Computed values

Crystal & Space group & System & Functional & Remark & Result & experiment \\
\hline
PbRh2O4 & P21/m & temperature: 300, mass of: Pb, mass: 40.0 & Boltzmann equation in r2SCAN, with Pb's mass set to 40 & - & directionally averaged κL at room temperature from the r2SCAN phonon BTE with one element's mass altered 14.32 W/(m K); largest eigenvalue of κ_lat (r2SCAN, phonon BTE, T = 300 K, one element's mass altered) 20.03 W/(m K); lowest directional κL at room temperature (r2SCAN, phonon BTE, mass of one element altered) 4.09 W/(m K); κ_lat anisotropy ratio (max/min) at room temperature from the r2SCAN phonon BTE with mass substitution on a single element 4.89; orientationally averaged lattice thermal conductivity κl at room temperature with monoisotopic elements and mass substitution on one species (Peierls–Boltzmann equation, r2SCAN) 14.34 W/(m K); mean fractional linewidth ⟨Γ/ω⟩ at room temperature from the phonon BTE (r2SCAN, one element assigned a different mass) 0.93 % & - \\
GaPON2 & P21, monoclinic & temperature: 300, bands: hse06, carriers: electrons, doping: 19 & perturbation theory (r2SCAN) & - & ion-clamped dielectric constant passed to AMSET 3.5 & - \\
rhombohedral LaAlO3 & R-3c, rhombohedral & temperature: 300, grain: 20 & HSE06 hybrid DFT & - & largest principal value of the lattice thermal conductivity tensor at room temperature (HSE06, phonon BTE) 10.60 W/(m K); isotopically pure mean κL at room temperature (HSE06, BTE) 9.10 W/(m K); relative weight of the four-phonon channel in the scattering of phonons that carry heat, from HSE06-based Boltzmann transport at room temperature 10.1 %; phonon mean free path at 50% cumulative lattice thermal conductivity at room temperature (BTE, HSE06) 3.9 nm; lattice thermal conductivity κa at room temperature (Boltzmann transport, HSE06 hybrid functional) 8.33 W/(m K); κph,b (300 K, HSE06 BTE) 8.33 W/(m K) & thermal conductivity = 11.5 W/(m K) (295 K, dc heated bar) \\
Zr3MoC4 & R-3m, rhombohedral & - & r2SCAN meta-GGA & - & crystal density 7.06 g/cc; E_hull (compound itself excluded from the hull) 63 meV atom⁻¹; energy of cohesion 7.38 eV per atom; N(EF) 0.26 per eV per atom & - \\
NiO & Fm-3m, cubic & - & r2SCAN+U & without LO-TO splitting & highest optical phonon frequency at Γ 390 cm-1 & highest zone-centre phonon = 399 cm⁻¹ (at room temperature, by infrared reflectivity, on a single crystal) \\
Hf3Ti2SnB8 & P-6m2, hexagonal & - & r2SCAN meta-GGA & - & heat of formation -0.97 eV per atom & - \\
ordered CdTa0.5Nb0.5O3 & Ima2, orthorhombic & - & r2SCAN meta-GGA & - & heat of formation -2.33 eV per atom & - \\
Sr3SiO5 & P4/ncc, tetragonal & - & r2SCAN0 & - & calculated direct band gap 6.84 eV; crystal density 4.79 g/cc; E_hull (compound itself excluded from the hull) 6 meV atom⁻¹ & - \\
ScNiGa2 & Cmcm, orthorhombic & - & r2SCAN meta-GGA & - & shear modulus μ 69 GPa; tensile modulus 174 GPa & - \\
V3BN & Cmcm, orthorhombic & - & r2SCAN meta-GGA & - & net magnetization 0.00 μB/atom & - \\
Ni2PdSn4 & R-3m, rhombohedral & - & r2SCAN meta-GGA & - & net magnetization 0.00 μB/atom & - \\
SrCr2O4 & Pnma & - & HSE06 hybrid DFT & - & net magnetization 0.00 μB/atom & - \\
Ga7N6 & P3m1, trigonal & - & r2SCAN meta-GGA & - & heat of formation -0.54 eV per atom & - \\
Ba3LaZr2Ti2N8 & Cm, monoclinic & - & r2SCAN+rVV10, for the best-conducting or the mean polarisation & - & first plasmon energy Ep (best-conducting or mean polarisation) 0.97 eV & - \\
NiBeAl3 & Cmcm, orthorhombic & - & r2SCAN meta-GGA & - & shear modulus μ 96 GPa; tensile modulus 228 GPa & - \\
Mg2Ga2TeSeBr4 & R3m, rhombohedral & - & r2SCAN+rVV10 & - & crystal density 4.39 g/cc; E_hull (compound itself excluded from the hull) 16 meV atom⁻¹; energy of cohesion 3.31 eV per atom & - \\
Li2DyRhPt2 & P-3m1, trigonal & - & GGA-PBEsol & - & shear modulus μ 32 GPa; tensile modulus 87 GPa & - \\
SbTeI & Pnma, orthorhombic & - & r2SCAN+D4 & - & net magnetization 0.00 μB/atom & - \\
zircon-type NbBO4 & - & temperature: 300 & Boltzmann equation in the hybrid HSE06 & - & average lattice thermal conductivity at room temperature (HSE06) 40.5 W/(m K); phonon thermal conductivity κph in the direction where it is lowest, from the Boltzmann equation with HSE06 at room temperature 35.98 W/(m K); max-to-min anisotropy ratio of the phonon thermal conductivity at room temperature from HSE06 BTE calculations 1.38; average phonon linewidth-to-frequency ratio at room temperature from the Boltzmann transport equation with HSE06 0.62 %; ratio of coherences' conductivity κC to total lattice thermal conductivity at room temperature (Boltzmann equation, HSE06) 1.27 % & - \\
Re3OsN & P63mc & - & GGA-PBEsol & - & net magnetization 0.00 μB/atom & - \\
Ag2Zn2ThSiO4(AsO4)2 & C2/c & - & r2SCAN meta-GGA & - & crystal density 6.05 g/cc; E_hull (compound itself excluded from the hull) 58 meV atom⁻¹; energy of cohesion 4.85 eV per atom & - \\
Ag3Ge5P6 & I-43m & - & r2SCAN+rVV10 & - & crystal density 5.29 g/cc; E_hull (compound itself excluded from the hull) -16 meV atom⁻¹; energy of cohesion 3.70 eV per atom & - \\
Cs2AgF4 & Cmce, orthorhombic & - & r2SCAN meta-GGA & - & incompressibility 31 GPa & - \\
YAgO2 & P63/mmc, hexagonal & - & HSE06 hybrid DFT & - & calculated VBM–CBM gap 3.85 eV & - \\
ScNb3O6 & P-62m, hexagonal & - & r2SCANh & without LO-TO splitting & highest optical phonon frequency at Γ 677 cm-1 & - \\
AgHgGaSe3 & C2221 & - & r2SCAN+rVV10 & - & crystal density 6.72 g/cc; energy of cohesion 2.93 eV per atom & - \\
Pd4Cu5Ge & P-1 & - & r2SCAN meta-GGA & - & crystal density 10.29 g/cc; E_hull (compound itself excluded from the hull) 28 meV atom⁻¹; energy of cohesion 4.18 eV per atom; N(EF) 0.271 per eV per atom & - \\
CsMoF4 & P21/c & temperature: 300 & r2SCAN meta-GGA & without scattering by spins & maximum directional lattice thermal conductivity at room temperature from the Boltzmann transport equation with r2SCAN 0.75 W/(m K); lattice contribution to the thermal conductivity at room temperature (directional average, single isotope per element, r2SCAN + BTE) 0.64 W/(m K); r2SCAN phonon thermal conductivity in the a direction at room temperature from Boltzmann transport theory 0.49 W/(m K); lattice contribution to the thermal conductivity along b at room temperature (Boltzmann transport, r2SCAN meta-GGA) 0.75 W/(m K); c-axis κ_lat at room temperature from first-principles Boltzmann transport (r²SCAN) 0.67 W/(m K) & - \\
ordered Mg2.5Zn0.5Sb2 & P3m1, trigonal & temperature: 300, bands: hse06 & Boltzmann transport with scattering in proportion to the density of states (r2SCAN's bands fitted to HSE06's, with spin-orbit coupling) & - & Seebeck coefficient α (no doping, 300 K, 1/τ ∝ DOS) -21 μV K⁻¹ & - \\
PF3 & P213, cubic & - & optB86b-vdW & - & net magnetization 0.00 μB/atom & - \\
La2Cu2O5 & Pnma, orthorhombic & - & r2SCAN+U & - & net magnetization 0.00 μB/atom & - \\
Mg2InSbSe2 & Imm2 & (010) surface & r2SCAN meta-GGA & - & surface energy 0.42 J/m^2 & - \\